Computed values

Q: What does hybrid DFT (HSE06) give for orthorhombic Mn2OF3 (space group #74)?
A: The computed minimum direct band gap is 1.37 eV.

Q: What does r2SCAN+rVV10 give for triclinic C17H13FN2OS (space group #2)?
A: The 2p-projected electron count per C site in the occupied bands is 2.7, the carbon 2p band centre (filled states only, valence band top at zero) is -5.18 eV, the 1s-projected electron count per H site in the occupied bands is 0.7, the hydrogen 1s band centre (filled states only, valence band top at zero) is -6.07 eV, the 2p-projected electron count per O site in the occupied bands is 4.6 and the oxygen 2p band centre (filled states only, valence band top at zero) is -3.70 eV.

Q: What does DFT (r2SCAN) give for monoclinic boron sulfide (space group #9)?
A: The volume is 14.2 Å³ per atom.
In experiments on B2S3 (P21/c), the volume is 20.04 Å³/atom (diffraction).

Q: What does DFT (r2SCAN) give for Dy2Pd2Cd (space group P4/mbm)?
A: The compression modulus is 90 GPa.